Computed values

Q: What does GFN1-xTB (tight binding) give for wurtzite silicon carbide?
A: The elastic tensor component C44 is 107.4 GPa, the Poisson's ratio (Hill) is 0.231, the empirically predicted hardness H_V is 20.07 GPa, the longitudinal wave speed c_L in a polycrystal is 11.37 km/s, the speed of sound (shear waves, polycrystal) is 6.721 km/s and the Debye temperature from elastic constants is 987.3 K.
When SiC (6H, P63mc) is measured, the Knoop hardness is 2480 kgf/mm², or 24.32 GPa. When SiC (phase not stated) is measured, the Poisson's ratio is 0.17 (ceramic grade SiC-1), the longitudinal speed of sound is 11.94 km/s (ceramic, sintered, 3.16 g/cm3), the transverse speed of sound is 7.27 km/s (approximate) and the Debye temperature is 1200 K (298 K).

Task: estimate the HSE06@PBE result for K2NiF4-type strontium orthostannate (I4/mmm) (+2.4% biaxial strain in the (100) plane, other dimensions held).
Answer: calculated lowest direct bandgap 4.426 eV
Experiment gives unstrained Sr2SnO4 (Cmce) an optical gap of 4.6 eV (roughly, at an unstated temperature, by optical absorption).

Task: estimate the DFT-LDA result for Nb2TaCN2 (C2).
Answer: mean atomic volume 10.7 A^3/atom

Task: estimate the DFT (PBEsol) result for hcp iridium.
Answer: mean density of states in a window of roughly ±0.2 eV centred on E_F 1.171 states/eV per atom and mean carrier speed at the Fermi energy 5.361 10⁵ m/s

Task: estimate the revTPSS result for NiMn (R-3m) (on the lattice of RuNi).
Answer: calculated E_gap 0.00 eV
Experiment gives unstrained NiMn (L1_0, P4/mmm) a band gap of 0 eV (a metal, no gap).

Task: estimate the DFT-LDA result for Li2I3 (R-3c) (at 8 GPa).
Answer: mean density of states in a window of roughly ±0.2 eV centred on E_F 0.453 states/eV per atom

Task: estimate the HSE06+D3(BJ) result for a sheet of GaS.
Answer: calculated E_gap 3.29 eV

Q: What does DFT (PBEsol) give for NbTiHf2O8 (P2)?
A: The max. atomic spin moment m_s is 0.413 Bohr magnetons.

Task: estimate the DFT (r2SCAN) result for SnGe2Si3N8 (C2).
Answer: calculated lowest direct bandgap 2.997 eV

Q: What does MACE-MPA-0 (machine-learned potential) give for Ca2FeH6 (Fm-3m)?
A: The enthalpy of formation is -0.60 eV/atom.

Q: What does DFT (PBEsol) give for Ti2Na2Sb2O (I4/mmm) (+2.4% biaxial strain in the (001) plane)?
A: The magnetic moment is 0.07 μB/atom.

Q: What does DFT (PBEsol) give for SrC2N2Se2 (C2/c) (-2.4% uniaxial strain along [001])?
A: The total energy per atom referenced to zero strain is 1.517 meV atom⁻¹ and the uniaxial tensile stress (negative in compression) is -0.955 GPa.